{"formula": "In₂GaAlO₆", "sg": "R3", "case": "-4.5% biaxial strain in the (0001) plane", "xc": "DFT-PBEsol", "theoretical Eg^dir [eV]": 2.416}
{"formula": "HfSnSe₄", "sg": "P4̄m2", "xc": "DFT-PBEsol", "a [Å]": 4.553, "c-axis lattice parameter [Å]": 7.036, "mass per unit volume [g/cm^3]": 6.981, "mean nearest-neighbour (NN) spacing [Å]": 2.647, "shortest Hf–neighbor distance in the first coordination shell [Å]": 2.594, "distance from Hf to its farthest first-shell neighbor [Å]": 2.594}
{"formula": "Mn5FeSn2", "sg": "Amm2", "xc": "DFT-PBEsol", "total magnetic moment per atom [Bohr magnetons per atom]": 1.21}
{"formula": "Hf₃CN", "sg": "R3m", "xc": "PET-OMAD-S (machine-learned potential)", "formation energy [eV atom⁻¹]": -1.25}
{"formula": "Sr₂ZrNbO₆", "sg": "I4/m", "xc": "MACE-MPA-0 (machine-learned potential)", "E − E(P4/mmm) [meV atom⁻¹]": -23.02}
{"formula": "CrPI", "sg": "P6̄m2", "xc": "r²SCAN+rVV10", "total magnetic moment per atom [Bohr magnetons per atom]": 1.00}
{"formula": "RuWCN", "sg": "Pmm2", "case": "on the lattice of TaWCN", "xc": "DFT-PBEsol", "density of states within about 0.2 eV of the Fermi energy [states/eV per atom]": 0.886, "average vF [10⁵ m/s]": 2.770}
{"formula": "Cu2O", "sg": "Pn-3m", "xc": "DFT-PBE", "cell volume per atom [Å³ per atom]": 13.5, "expt.": "volume 12.97 Å³/atom (diffraction)"}
{"formula": "In2AlAs3", "sg": "P3m1", "xc": "PBE+D3", "cell volume per atom [Å³ per atom]": 27.3}
{"formula": "Hg₄SeTe₂S", "sg": "P1", "xc": "DFT-r2SCAN", "remark": "doubtful: it includes the strain energy of another functional's geometry", "formation energy [eV atom⁻¹]": -0.18}
{"formula": "LaRu₃Si₂", "sg": "P6/mmm", "case": "+3% uniaxial strain along [0001]", "xc": "DFT-PBE", "average Poisson strain [%]": -1.099}
{"formula": "Y₃Ga₂Al₃N₈", "sg": "Pm", "case": "on the lattice of In3Ga2Al3N8", "xc": "DFT-PBEsol", "electron effective mass [m_e]": 0.30}